Calculated properties

crystal, space group, case, method, remark, result, experiment
tetragonal RuZr5, "P4/mmm, no. 123", "neutral vacancy on the Zr sublattice (VZr) (site 2 of 3), 24-atom cell", r2SCAN-L, -, density of states within about 0.4 eV of the Fermi level 1.177 states/eV per atom, -
rhombohedral Al3As7Ga4, "R3, no. 146", "neutral vacancy on the As sublattice (VAs) (next to 1 Al and 3 Ga), 42-atom cell", HSE06, -, theoretical widest gap near the Fermi level 0.949 eV; theoretical gap between filled and empty levels 0.000 eV, -
Cs2Ba3Cu2Sb2S10, P-1, "Te substituting for S (site 1 of 5), 1 in 20", HSE06, -, substitution energy 0.69 eV, -
BiCu, -, "substitutional Sb on the Bi site (SbBi) (11-fold site) in a sheet, 1 in 16", HSE06, doubtful, work function 3.98 eV, -
cubic AlLiMoOs, "F-43m, no. 216", "neutral antisite Mo on the Os sublattice (MoOs), 32-atom cell, from the pure elements", PET-OMat-S (machine-learned potential), -, defect formation energy 1.61 eV, -
Cu3Au-type Ir3Ti, -, "substitutional Cd on the Ir site (CdIr), 1 in 24", PBEsol+SOC, -, density of states within about 0.4 eV of the Fermi level 0.681 states/eV per atom, -
orthorhombic CaGa4Ir, "Pmma, no. 51", "substitutional Hg on the Ga site (HgGa) (next to 2 Ca, 8 Ga and 2 Ir), 1 in 16", TM, doubtful: it includes the strain energy of another functional's geometry, substitution energy 0.65 eV, -
orthorhombic Cd8SeTe7, "Pmm2, no. 25", -, PBEsol, -, volume 33.4 Å³/atom, -
hexagonal BiSbSc2, "P63/mmc, no. 194", "substitutional P on the Sb site (PSb), 12.5% P", HSE03, -, density of states within about 0.4 eV of the Fermi level 0.171 states/eV per atom, -
tetragonal InN3Sc2, "P4/mmm, no. 123", "substitutional Se on the N site (SeN) (next to 1 In and 5 Sc), 1 in 24", r2SCAN+D3(BJ)-ATM, -, substitution energy 3.04 eV, -
BaPdAg2, R-3m, "(11-20) surface, 9.3 Å film", r2SCAN, -, work function 3.34 eV, -
hexagonal AlGa2N2P, "P63mc, no. 186", "neutral vacancy on the N sublattice (VN) (next to 1 Al and 3 Ga), 36-atom cell", HSE06, -, density of states within about 0.4 eV of the Fermi level 0.096 states/eV per atom, -
SrRuO3, Imma, -, MGGAC, -, net moment 0.40 μB/atom, "SrRuO3 (orthorhombic perovskite, Pnma): saturation moment per atom = 0.32 μB (single crystal, magnetization)"
trigonal HfNW, "P3m1, no. 156", "neutral antisite W on the Hf sublattice (WHf), 27-atom cell, from the pure elements", vdW-DF3-opt1, doubtful: it includes the strain energy of another functional's geometry, defect formation energy 2.45 eV, -
monoclinic Al5Pt11, "P2/m, no. 10", "substitutional Ir on the Pt site (IrPt) (site 1 of 7), 1 in 22", r2SCAN+SOC, -, density of states within about 0.4 eV of the Fermi level 0.353 states/eV per atom, -
tetragonal F3KLi2, "I4/mmm, no. 139", "(100) facet, 9.4 Å film", LDA, doubtful: it includes the strain energy of another functional's geometry, surface energy 0.57 J/m2, -